Crystal; Method; Remark; Result; experiment
YBCO (Ba2YCu3O7); revPBE+D3; without LO-TO splitting; highest optical phonon frequency at Γ 584 cm⁻¹; -
half-Heusler YPtSb; vdW-DF3-opt2; -; unit-cell edge length a 6.574 Å; a = 6.516 Å (diffraction)